Simulation summary

[r²SCAN+rVV10] monoclinic Si3O4N2H2 [#15]: volume = 10.9 Å³ per atom
[r²SCAN] hexagonal Nb2Fe3Al(11-23) [#194]: surface energy γ = 2.68 J/m2
[r²SCAN+rVV10] orthorhombic bismuth sulphide: volume = 26.8 Å³ per atom; vs observed: volume = 24.91 Å³/atom (diffraction)
[HSE] rhombohedral Ba2Ni2O5 [#155]: calculated energy gap = 3.39 eV
[r²SCAN] Ti4Si [P-1]: calculated energy gap = 0.00 eV
[r²SCAN] monoclinic barium dimolybdate [#14]: ρ_calc = 5.11 g/cm³, formation energy ΔEcp relative to the most competing phases = 17 meV atom⁻¹, atomization energy per atom = 5.79 eV per atom
[r²SCAN+rVV10] monoclinic YSnVS5 [#11] (remark: the magnetic order is undecided): maximum on-site magnetic moment = 1.99 Bohr magnetons, magnetization = 0.00 T, magnitude of the spin polarization at the Fermi level = 0.00 %, energy advantage of parallel spin alignment over the best alternative arrangement = -14 meV per magnetic atom
[r²SCAN] monoclinic Cu2Ti2O5 [#12]: net spin moment = 0.00 Bohr magnetons per atom
[r²SCAN] cubic Cu6ZnO8 [#225] (remark: the magnetic order is undecided): maximum on-site magnetic moment = 0.46 Bohr magnetons, magnetization = 0.12 T, magnitude of the spin polarization at the Fermi level = 51 %, energy advantage of parallel spin alignment over the best alternative arrangement = -10 meV per magnetic atom
[r²SCAN+rVV10] MoS [R-3m]: net spin moment = 0.00 Bohr magnetons per atom
[r²SCAN] orthorhombic Ba2MoN2 [#62]: calculated energy gap = 0.00 eV
[r²SCAN] monoclinic Ta3Fe2Si [#6]: net spin moment = 0.01 Bohr magnetons per atom
[r²SCAN+U] monoclinic Cu3WO5 [#6]: net spin moment = 0.00 Bohr magnetons per atom
[r²SCAN+rVV10] trigonal In13P11S3 [#143]: net spin moment = 0.00 Bohr magnetons per atom
[r²SCAN] trigonal barium diiodide [#164]: volume = 54.8 Å³ per atom; vs observed: BaI2 (Pnma): volume = 42.18 Å³/atom (diffraction)
[r²SCAN+U] trigonal LiMnCrO4 [#152]: B0 = 143 GPa
[r²SCAN+rVV10] monoclinic germanium disulphide [#9]: shear modulus = 11 GPa, Young's modulus = 27 GPa; vs observed: GeS2 (amorphous): shear modulus = 6.06 GPa (glass, listed for glass transition range), Young's modulus = 20 GPa
[r²SCAN] Fe2NiPt [P4/mmm]: ρ_calc = 12.00 g/cm³, formation energy ΔEcp relative to the most competing phases = 59 meV atom⁻¹, atomization energy per atom = 5.10 eV per atom, DOS(EF) = 0.67 per eV per atom
[r²SCAN] Rh2O3(II)-type aluminum(III) oxide(211): surface energy γ = 1.84 J/m2; vs observed: Al2O3 (phase not stated): mean surface energy = 0.905 J/m² (polycrystal)
[HSE] tetragonal NpZrO4 [#141]: calculated energy gap = 3.24 eV
[HSE] Mn2VI6 [Pnnm]: volume = 33.5 Å³ per atom
[r²SCAN] orthorhombic TbVO3 [#62]: ρ_calc = 7.58 g/cm³, formation energy ΔEcp relative to the most competing phases = -55 meV atom⁻¹
[r²SCAN+rVV10] tetragonal Cr3Mn2(100) [#113]: surface energy γ = 2.22 J/m2
[r²SCAN+rVV10] monoclinic Pt3GeSe5 [#8]: volume = 21.3 Å³ per atom
[r²SCAN+U] monoclinic LaCo2AlO5 [#9]: net spin moment = 0.00 Bohr magnetons per atom
[r²SCAN+rVV10] triclinic CrMo4O15 [#1]: B0 = 43 GPa
[r²SCAN] tetragonal NaFePd2 [#123]: volume = 15.1 Å³ per atom
[PBEsol+DMFT at 600 K with J = 0.88 eV and a fixed double counting, paramagnetic] CrTa7Nb8S8 [P4mm], j: 0.88, double counting: fixed, bands: pbesol, kelvin: 600: energy gap from paramagnetic DMFT = 0.0 eV, DMFT mass enhancement 1/Z = 1.16, Sommerfeld parameter γ per f.u. in dynamical mean-field theory (DMFT) = 51.9 mJ/(mol K²), largest screened local moment along one axis from paramagnetic DMFT = 0.74 Bohr magnetons, largest instantaneous local magnetic moment along one axis from DMFT = 2.26 Bohr magnetons
[r²SCAN+rVV10] monoclinic In2HfGeTe6 [#11]: enthalpy of formation = -0.48 eV per atom
[r²SCAN+U] monoclinic vanadyl molybdate [#9]: enthalpy of formation = -2.12 eV per atom
[r²SCAN] tetragonal ScHfSi [#129]: enthalpy of formation = -0.62 eV per atom
[r²SCAN+U] orthorhombic CdVO3 [#74]: ρ_calc = 5.26 g/cm³